{"compound": "RuZn16Ge8Si7As32", "space_group": "P-4, No. 81", "method": "r2SCANh", "volume [Å³/atom]": 21.9}
{"compound": "mercuric fluoride", "space_group": "P4_2/mnm, No. 136", "method": "r2SCAN+rVV10", "volume [Å³/atom]": 16.3, "lab value": "HgF2 (Fm-3m): volume = 14.17 Å³/atom (diffraction)"}
{"compound": "Pr4Ni25", "space_group": "P63/mmc", "method": "r²SCAN", "volume [Å³/atom]": 13.2}
{"compound": "W5Ni6Pd7", "space_group": "Pmmm, No. 47", "method": "r²SCAN", "volume [Å³/atom]": 13.5}